Calculated properties

| Compound | Symmetry | Case | Theory | Volume [Å³/atom] | observed |
|---|---|---|---|---|---|
| Al4NSb3 | No. 121 | uniaxially strained by +4.5% along [110] | r²SCAN-L | 23.2 | - |
| V5TiSb2 | No. 115 | - | HSEsol | 14.6 | - |
| Ga5InPSb5 | No. 25 | - | r2SCAN | 28.3 | - |
| L12 Rh3Ta | No. 221 | uniaxially strained by +2.4% along [001] | HISS+SOC | 14.3 | unstrained Rh3Ta (Pm-3m): volume = 14.38 Å³/atom (diffraction) |
| AlBrI2 | No. 2 | - | BEEF-vdW | 46.1 | - |
| Al2GaScN4 | No. 65 | at a pressure of 12 GPa | PBEsol | 9.0 | - |
| Ag3Au4 | No. 139 | - | r2SCAN | 17.4 | - |
| La4S2TeSeH4 | C2/m | - | HSE12 | 19.5 | - |
| Y4AsP2Se | P2/m | -1.5% biaxial strain in the (001) plane | PBEsol | 22.3 | - |
| Pt2Mo-type Ni2V | - | -1.6% (010) biaxial strain | PBEsol | 10.9 | unstrained Ni2V (Immm): volume = 11.57 Å³/atom (diffraction) |
| CSi3Ge4 | No. 156 | - | PBEsol | 18.9 | - |
| CuKCl2 | No. 122 | +1.5% (001) biaxial strain | MS1 | 24.9 | - |
| Ca2SeS2 | No. 12 | - | r2SCAN | 23.9 | - |
| RuTaAs | No. 216 | - | LAK | 18.0 | - |
| Al2Cu2Ag2ZrHf | No. 115 | - | r²SCAN+SOC | 16.4 | - |
| B4NP2As | No. 160 | - | r²SCAN0 | 10.6 | - |
| Bi2YLa | No. 166 | - | HSE12 | 33.9 | - |
| Tl2CuPS2 | No. 119 | - | WC | 24.1 | - |
| Li2GaBS4 | I-4 | - | MACE-MPA-0+D3(BJ) (machine-learned potential) | 16.9 | - |
| Bi4AlIn4Sb | No. 1 | - | r2SCAN | 36.5 | - |
| B2 ZnZr | - | - | r2SCAN | 18.3 | volume = 18.56 Å³/atom (diffraction) |
| Ga2ZrMg | No. 123 | - | MS2 | 17.7 | - |
| In2Ga2As3Sb | P3m1 | at 1.5 GPa | GFN1-xTB (tight binding) | 25.9 | - |
| Ca6SeS5 | No. 12 | - | r2SCAN | 23.6 | - |
| Zr4Te3S | Pm | - | r2SCAN | 23.3 | - |
| Sn6Si3Ge | No. 160 | uniaxially strained by +1% along [11-20] | GFN1-xTB (tight binding) | 28.9 | - |
| Al3CuAs2Te2 | No. 115 | - | BEEF-vdW | 26.1 | - |
| SnHgCuAgTe4 | No. 82 | at a pressure of 2 GPa | r2SCAN | 30.8 | - |
| Al2CuZnPd4 | No. 65 | - | AM05 | 13.6 | - |
| ZnMgO2 | No. 59 | at a pressure of 8 GPa | vdW-DF-C09 | 9.2 | - |
| NbAlSrBaO6 | No. 216 | - | PET-OMAD-S (machine-learned potential) | 12.1 | - |
| CsGaPH | P3m1 | - | LDA | 21.6 | - |